Computed values

## lanthanum nickel copper oxide (La₂NiCuO₆), (11-20) surface slab, with a thickness of about 11 Å
DFT (LDA) results
work function φ: 6.12 eV

## gallium aluminum antimonide (GaAl₂Sb₃) [P2, No. 3], Pb atom occupying a Ga lattice site, 1 of 4 replaced
DFT-HSE06 results
calculated largest eigenvalue gap in the neighborhood of the Fermi level: 0.334 eV
calculated HOMO-LUMO energy gap ΔEHL: 0.000 eV

## alpha-MoO₃ [Pnma, No. 62]
DSH results
calculated largest eigenvalue gap in the neighborhood of the Fermi level: 3.854 eV
calculated HOMO-LUMO energy gap ΔEHL: 3.854 eV
measured: band gap 3.2 eV (orthorhombic alpha-MoO3)

## intermetallic TaCu₂Zn₃ [P4/mmm, No. 123], neutral Cu antisite on the Ta site, vs. pure elements, 24 atoms/cell
PET-MAD-S 1.6 (machine-learned potential) results
E_form: 0.62 eV

## intermetallic Au₄Ag₃Bi [Pmma, No. 51], neutral Au antisite on the Ag site (site 3 of 3), vs. pure elements, 32 atoms/cell
AM05 results
remark: doubtful: it includes the strain energy of another functional's geometry
E_form: 0.08 eV

## Ni3P, (001) film, about 10 Å thick
TM results
electronic DOS in a window of about ±0.2 eV centered on the Fermi energy: 0.611 states/eV per atom

## intermetallic Cu₅In [Cmmm, No. 65], (100) slab, 5.7 Å thick film
r2SCAN+SOC results
electronic DOS in a window of about ±0.2 eV centered on the Fermi energy: 0.320 states/eV per atom

## calcium chloride (CaCl₂) [P4₂/mnm, No. 136], (101) slab, 13.9 Å thick film
DFT-PBEsol results
E_vac − E_CBM: 2.16 eV

## Mo2Co2Ni3Si8 [R3m], Ge substituting for Si (site 6 of 8), 1 in 24
HISS results
electronic DOS in a window of about ±0.4 eV centered on the Fermi energy: 0.273 states/eV per atom

## calcium scandium oxide (Ca₂ScO₃) [Immm, No. 71], (001) slab, 14.8 Å thick film
MS0 results
electronic DOS in a window of about ±0.2 eV centered on the Fermi energy: 0.268 states/eV per atom

## CsHSe [P2₁/m, No. 11], (100) slab, 9.5 Å thick film
MACE-MPA-0 (machine-learned potential) results
surface energy per unit area: 0.21 J m⁻²

## manganese zinc carbide (Mn₃ZnC) [Pm-3m, No. 221], P atom occupying a C lattice site, dopant: P, 25%
DFT-PBEsol results
electronic DOS in a window of about ±0.4 eV centered on the Fermi energy: 0.968 states/eV per atom
spin polarization ratio near the Fermi energy: -18.95 %
cell spin magnetic moment: 20.75 μB
maximum local spin moment: 1.729 μB